Calculated properties

| formula | symmetry | system | method | K<sub>0</sub> [GPa] | measured |
|---|---|---|---|---|---|
| AlF3 | Pm-3m | no spin | PBE | 121 | AlF3 (R-3c): bulk modulus = 53.06 GPa (powder, 295 K, diamond-anvil X-ray diffraction) |
| TiPO<sub>3</sub>F<sub>3</sub> | P2<sub>1</sub>/c | - | r2SCAN+rVV10 | 23 | - |